Calculated properties

Compound	Symmetry	Case	Functional	Remark	Result	observed
Zn3SeTe2	I4/mmm, No. 139	-	PET-OMAD-S (machine-learned potential)	-	K0 69 GPa	-
In2GaAlN4	Pc, No. 7	+0.8% isotropic strain within the (001) plane	HSE06@PBE	-	computed E_gap 1.90 eV	-
Ge2SnMgO4	P4mm	at 3 GPa	DFT (PBE)	-	computed lowest direct bandgap 1.997 eV	-
MnFePd6	P4/mmm, No. 123	-	MS2	doubtful: it includes the strain energy of another functional's geometry	ΔHf -0.22 eV atom⁻¹	-
BaAl2ZrO6	P4/mmm	-	DFT (PBE)	-	directionally averaged hole effective mass (harmonic mean) 1.974 m_0	-
Sc6FeSb2	P-62m, No. 189	-3% isotropic strain within the (0001) plane	DFT (PBE)	-	density of states within about 0.2 eV of the Fermi energy 0.909 states/eV per atom	-
Ga2PAs	P3m1	-	HSE03	-	computed E_gap 1.35 eV	GaP0.5As0.5 (alloy, F-43m): band gap = 2.05 eV
AuGaSSe	Cm, No. 8	+1% isotropic strain within the (001) plane	PBE+D3(BJ)	-	Fermi-surface average of vF 2.855 10⁵ m/s; E_strain 1.664 meV atom⁻¹; mean in-plane normal stress in the tension-positive convention 1.303 GPa	-
Ag2PbO2	C2/c, No. 15	-	vdW-DF2	-	conduction-band effective mass 0.76 m_0	-
Sr3AlAs3	Cmce, No. 64	uniaxial [100] strain of -4.5%	LAK	-	conduction-band effective mass 0.52 m_0	-
HfZr2S6	P-3m1, No. 164	-1.5% isotropic strain within the (0001) plane	DFT (PBEsol)	-	length of lattice vector a 4.616 Å; c-axis lattice parameter 8.879 Å; calculated density 5.609 g/cm^3; average nearest-neighbor distance 2.542 Å; shortest Zr nearest-neighbour distance 2.547 Å; longest Zr–X distance (X = first-shell neighbor) 2.700 Å	-
Hf3ZrO8	Amm2	+1% uniaxial strain along [001]	DFT (PBEsol)	-	E_strain 0.907 meV atom⁻¹; uniaxial stress σ (positive in tension) 2.982 GPa	-
ScZnAlO4	R3m, No. 160	+2% isotropic strain within the (0001) plane	DFT (PBE)	-	computed E_gap 3.30 eV	-
Mo2Pt3Pd	Pmm2, No. 25	-	LDA (VWN)	-	density of states within about 0.2 eV of the Fermi energy 0.612 states/eV per atom	-
SiGe	Pmma, No. 51	-	PET-MAD-S 1.6 (machine-learned potential)	-	K0 78 GPa	-
MgZn3O4	Cm, No. 8	uniaxial [001] strain of +0.5%	DFT (PBEsol)	-	atomic volume 11.9 Å3/atom	-
α-Zr	P63/mmc, No. 194	uniaxial [11-20] strain of -1%	EAM (force field)	without LO-TO splitting	highest-frequency Γ mode without LO–TO splitting 182 cm⁻¹	-
Be3AlPBi2	P-6m2	at 2 GPa	RPBE	-	density of states within about 0.2 eV of the Fermi energy 0.232 states/eV per atom	-
Ga3PAsSb	Cm, No. 8	-	DFT (PBE)	-	mean distance between the gallium site and the 4 closest atoms 2.527 Å	-
LaAsP2	C2/m	-	DFT (PBE)	-	atomic volume 21.9 Å3/atom	-
Li2NbBiO6	R3, No. 146	-	MACE-MPA-0 (machine-learned potential)	-	G_Hill 29.27 GPa; polycrystalline Young's modulus (Hill) 77.71 GPa; C11 158.3 GPa; C12 75.31 GPa; C13 26.51 GPa; C33 121.5 GPa	-
TlAuBi2	P4/mmm, No. 123	-	SCAN	-	density of states within about 0.2 eV of the Fermi energy 0.479 states/eV per atom	-
hexagonal BaCl2	-	-	GW (G0W0 from PBE)	-	computed lowest direct bandgap 6.762 eV	-
GeSi7	P-43m, No. 215	-1.5% isotropic strain within the (001) plane	DFT (PBEsol)	-	E_strain 4.813 meV atom⁻¹; mean in-plane normal stress in the tension-positive convention -2.583 GPa	-
B4N3Sb	P-6m2	-	r2SCAN+D3(BJ)	-	ΔHf 1.18 eV atom⁻¹	-
Na3BN2	P21/c, No. 14	-	PET-OMat-S (machine-learned potential)	-	atomic volume 14.1 Å3/atom	volume = 13.87 Å³/atom (diffraction)
ZrGe2SiO8	Cmm2, No. 35	-	DFT (PBE)	-	computed E_gap 2.52 eV	-
Fe3Co5	Pmm2, No. 25	uniaxial [001] strain of +1.5%	DFT (PBE)	-	density of states within about 0.2 eV of the Fermi energy 0.868 states/eV per atom; spin polarization around the Fermi energy -64.44 %; largest local magnetic moment (spin contribution) 2.759 Bohr magnetons; E_strain 2.106 meV atom⁻¹; uniaxial stress σ (positive in tension) 4.060 GPa	-
ScGaMgO4	R3m	-	MACE-MPA-0 (machine-learned potential)	-	C44 68.97 GPa; Hill-averaged Poisson ratio 0.318; polycrystalline longitudinal elastic wave velocity vl 7.571 km/s; S-wave velocity of the polycrystalline material 3.911 km/s; elastic-constant Debye temperature TD 575.8 K	-
Pb2HfTiO6	Fm-3m, No. 225	-	DFT (PBEsol)	-	ΔHf -2.44 eV atom⁻¹	-
AlN	F-43m, No. 216	-	MEAM (force field)	-	atomic volume 10.4 Å3/atom	AlN (P63mc): volume = 10.43 Å³/atom (diffraction)
W3TaS4Se4	P3m1, No. 156	+1.6% equibiaxial strain in (0001), other strain components zero	PBE+D3(BJ)	-	average nearest-neighbor distance 2.487 Å; shortest S nearest-neighbour distance 2.431 Å; longest S–X distance (X = first-shell neighbor) 2.453 Å	-